First-principles data

PBE+D3(BJ) predicts that hexagonal AlB<sub>2</sub>As<sub>3</sub> (P-6m2, No. 187) (at 2 GPa) has a lattice constant a of 3.367 Å, a c-axis length of 20.59 Å, a crystallographic density D<sub>x</sub> of 4.491 g/cm³, an average nearest-neighbor distance of 2.084 Å, a shortest center-to-vertex distance in the B coordination polyhedron of 1.944 Å and a maximum first-shell B–neighbour separation r<sub>max</sub> of 2.116 Å. PBEsol predicts that monoclinic In<sub>2</sub>Si<sub>2</sub>O<sub>7</sub> (C2/m, No. 12) (-2.4% uniaxial strain along [100]) has a lattice constant a of 6.474 Å, a unit cell dimension b of 8.728 Å, a c-axis length of 4.770 Å, a crystallographic density D<sub>x</sub> of 5.018 g/cm³, an average nearest-neighbor distance of 1.723 Å and a shortest center-to-vertex distance in the Si coordination polyhedron of 1.613 Å. Experimentally, In2Si2O7 (C2/m) has a = 6.626, b = 8.604, c = 4.707 Å (single crystal, 300 K, single-crystal X-ray diffraction, on the paper's own axes). Experimentally, unstrained In2Si2O7 (C2/m) has a density of 5112 kg/m³. PBEsol predicts that rhombohedral ordered AlP<sub>0.6</sub>As<sub>0.4</sub> (R3m, No. 160) (+3% biaxial strain in the (0001) plane) has a lattice constant a of 4.045 Å, a c-axis length of 47.35 Å, a crystallographic density D<sub>x</sub> of 2.804 g/cm³, an average nearest-neighbor distance of 2.404 Å, a shortest center-to-vertex distance in the P coordination polyhedron of 2.373 Å and a maximum first-shell P–neighbour separation r<sub>max</sub> of 2.441 Å. PBE predicts that Li12DyFe (Fm-3c) has a lattice constant a of 12.95 Å.